First-principles data

tetragonal Al4AgNi2Co (P4/mmm)
functional: PET-OMat-S (machine-learned potential)
formation energy: -0.4 eV/atom

α-quartz SiO2
functional: LDA
remark: doubtful: it includes the strain energy of another functional's geometry
formation energy: -3.1 eV/atom
measured: formation enthalpy -910.94 kJ/mol (alpha, 298 K)

Sn5Si3 (Cm)
functional: rSCAN
computed band gap: 0.0 eV

HgAs2O6 (P-31m), +2.25% biaxial strain in the (0001) plane
functional: PBEsol
remark: doubtful
static dielectric constant: 15

tetragonal AlScN2 (P4/mmm), under 9 GPa pressure
functional: PET-MAD-S 1.6 (machine-learned potential)
volume: 10 Å³/atom

hexagonal BiSnNi3 (P-6m2)
functional: PBE
formation energy: 0.0 eV/atom

trigonal PtVHfTe6 (P3m1), biaxial ε∥ = +1.5%, (0001) plane
functional: LDA
density of states within about 0.2 eV of the Fermi level: 0.533 states/eV per atom
spin polarisation near the Fermi level: 53.28 %
largest spin moment on one atom: 1.516 μB

cubic WRb2Cl6 (Fm-3m), under 2 GPa pressure
functional: PBE
volume: 26 Å³/atom
measured: WRb2Cl6 (Fm-3m) at ambient pressure: volume 27.42 Å³/atom (293 K, diffraction)